DFT results

When B2NP [R3m] (biaxially strained by +1.5% in the (0001) plane, cell otherwise fixed) is calculated with HISS, the calculated smallest direct gap is 2.947 eV, the energy relative to the unstrained cell is 7.141 meV/atom and the mean in-plane stress, positive in tension is 8.650 GPa.

We ran PBE0-1/3 on SrCO3 [R3m] (+1.5% [0001] uniaxial strain, lateral dimensions fixed) and found that its calculated smallest direct gap is 7.983 eV, its energy relative to the unstrained cell is 0.164 meV/atom and its uniaxial stress, positive in tension is 0.809 GPa.

We ran evGW0@r²SCAN on Ti3N4 [I-43d] (same cell size and shape as Zr3N4) and found that its calculated smallest direct gap is 1.104 eV.

We ran SCAN+rVV10 on GaAl2N3 [P63mc] (biaxially strained by +1% in the (0001) plane, cell otherwise fixed) and found that its calculated smallest direct gap is 3.593 eV. As measured, GaAl2N3 (alloy, P63mc) has a band gap of 4.87 eV (film, optical transmittance and reflectance).